Simulation summary

According to DFT-PBEsol, HgInF5 [Cmcm] has an average ε_∞ of 2.977 and a mean long-wavelength refractive index of 1.725.
According to DFT-PBEsol, RuMo3CN [Imm2] has a density of states within about 0.2 eV of the Fermi energy of 0.521 states/eV per atom, a VRH shear modulus G of 105.3 GPa, an isotropic Young's modulus in the Voigt–Reuss–Hill (VRH) scheme of 282.2 GPa, a direction-averaged Drude plasma frequency of 3.702 eV, a direction-averaged ρλ of 13.17 10⁻¹⁶ Ω m² and a ν_H of 0.340.
According to DFT-PBEsol, Ga6AlN7 [I-4m2] has a cell volume per atom of 11.2 Å3/atom.
According to DFT-PBEsol, ZrRhNiCu [Pmmm] (uniaxial strain ∥ [001]: +4.5%, transverse dimensions constant) (remark: without LO-TO splitting) has a highest-frequency Γ mode without LO–TO splitting of 214 cm-1.
At the evGW0@PBEsol level, TeS2 (tellurium disulfide) [C2] (+3.6% equibiaxial strain in (100), other strain components zero) shows a theoretical min. direct gap of 1.843 eV.
According to LDA (VWN), MoZrTa2Si2 [Fmm2] has a theoretical bandgap energy of 0.00 eV.
At the PBEsol+DMFT level, MnIn [P6/mmm] (ε_[11-20] = -2%, uniaxial) shows a long-time d-shell moment in the paramagnet (maximum over sites) of 3.412 μB and an instantaneous d-shell moment (maximum over sites) of 3.581 μB.
At the DFT-r2SCAN level, KBSiS4 [I-4] (remark: doubtful) shows a m_h* (harmonic average over directions) of 1.349 m_0.
At the DFT-r2SCAN level, Zn4SSeTe2 [I-42m] shows a ρ of 5.278 g/cc, an average nearest-neighbor distance of 2.453 angstrom, a cell length a of 5.836 angstrom, a lattice constant c of 11.60 angstrom and an average distance from the Zn site to its 4 nearest neighbors of 2.525 angstrom.
According to DFT-HSE06, Ga2Al2AsSb3 [P3m1] ((11-20)-plane biaxial strain: +2%) has a cell volume per atom of 28.5 Å3/atom.
According to DFT (LDA), CdZn3S2Te2 [Pm] has an effective mass of electrons of 0.11 m_0.
At the PBEsol+D3(BJ) level, Mg3SnS4 [P4/mmm] (+5.4% shear deformation between [100] and [001]) shows a density of states within about 0.2 eV of the Fermi energy of 0.023 states/eV per atom.
As measured, unstrained Ni3Sn (P63/mmc) has a = 5.295, c = 4.247 Å (diffraction). At the DFT-r2SCAN level, hexagonal Ni3Sn ((10-10)-plane biaxial strain: -1.6%) shows a lattice constant c of 4.141 angstrom, a ρ of 9.944 g/cc, an average nearest-neighbor distance of 2.514 angstrom, a shortest Sn–neighbor distance in the first coordination shell of 2.582 angstrom, a distance from tin to the furthest atom in its first coordination sphere of 2.643 angstrom and a lattice strain perpendicular to the (10-10) planes of 1.427 %.
According to DFT-r2SCAN, ZnCd3S2Te2 [Cm] has a cell volume per atom of 28.2 Å3/atom.
According to DFT-PBEsol, Zr4PdZn [Cmmm] (remark: without LO-TO splitting) has a highest-frequency Γ mode without LO–TO splitting of 215 cm-1.
At the DFT-HSE06 level, MnPt2 [Immm] (remark: not the ground state) shows a lowest zone-center optical phonon frequency (negative if imaginary) of 80.95 cm-1.
According to MACE-MPA-0 (machine-learned potential), Sc2NiGa3 [P3m1] (remark: without LO-TO splitting) has a highest-frequency Γ mode without LO–TO splitting of 248 cm-1.
At the DFT-PBEsol level, NaIrSe2 [P-3m1] (remark: doubtful) shows a static dielectric constant of 14.6.
At the vdW-DF3-opt1 level, BaSrZr2O6 [I-42m] shows an effective mass of electrons of 0.74 m_0.
According to DFT-PBEsol, Cd2HgZnTe2SeS [Pmm2] has a ΔH_f of -0.39 eV/atom.
At the DFT (LDA) level, CuInSb [P2_1/m] (remark: doubtful: it includes the strain energy of another functional's geometry) shows a ΔH_f of 0.09 eV/atom.
Experiment gives BaZrO3 (cubic perovskite, Pm-3m) a smallest direct gap of 4.89 eV (UV-visible transmittance). According to DFT-r2SCAN, BaZrO3 (BZO) [R-3] has a theoretical min. direct gap of 5.032 eV.
At the DFT-PBEsol level, SbNO [I2_12_12_1] shows a cell volume per atom of 19.9 Å3/atom.
According to r²SCAN+D3(BJ)-ATM+SOC, Sn3S3Se2Te [R3] has a m_h* (harmonic average over directions) of 0.468 m_0.